Computed values

* Ag2CdZn3Ga2S8 (P1), at 8 GPa: GGA-PBEsol theoretical minimum direct band gap 1.736 eV
* Hg2MgMn2Te5 (Cm): WC (remark: doubtful: it includes the strain energy of another functional's geometry) ΔHf -0.2 eV atom⁻¹
* ordered RbTe0.75Se0.25 (Pm), +3% biaxial strain in (001), no Poisson relaxation: GLLB-SC orientationally averaged effective hole mass (harmonic average) 0.922 m0
* Ga8RuU2 (P4/mmm): r²SCAN (remark: not the ground state; doubtful) mean atomic volume 19 A^3/atom [experiment: volume 18.53 Å³/atom (diffraction)]